When germanium is calculated with DFT-PBE, the Hill-averaged Poisson ratio is 0.210, the Vickers hardness predicted by an empirical model is 6.411 GPa, the polycrystalline longitudinal elastic wave velocity v_l is 4.800 km s⁻¹, the transverse sound velocity v_t of the polycrystalline aggregate is 2.908 km s⁻¹ and the Debye temperature Θ_D from the average sound velocity is 331.6 K. When it is measured, the Poisson's ratio is 0.27 (298 K), the microindentation hardness is 7.644 GPa, the longitudinal speed of sound is 5.18 km/s (293 K), the transverse speed of sound is 3.207 km/s (cubic, 0 K) and the Debye temperature is 362 K (value at 0 K).

When perovskite potassium magnesium fluoride in Pm-3m is calculated with DFT-r2SCAN, the Hill-averaged Poisson ratio is 0.231, the polycrystalline longitudinal elastic wave velocity v_l is 6.893 km s⁻¹, the transverse sound velocity v_t of the polycrystalline aggregate is 4.078 km s⁻¹ and the Debye temperature Θ_D from the average sound velocity is 579.2 K. Measurements on it find a Poisson's ratio of 0.233 (perovskite, single crystal, 293 K, Hill average of single-crystal constants, ultrasonic pulse), a longitudinal speed of sound of 6.62 km/s (perovskite structure, polycrystal), a transverse speed of sound of 3.938 km/s (cubic perovskite, 298 K, Hill average of single-crystal elastic constants, ultrasonic pulse) and a Debye temperature of 570 K (120 K, from elastic constants, VRH average of Reshchikova's).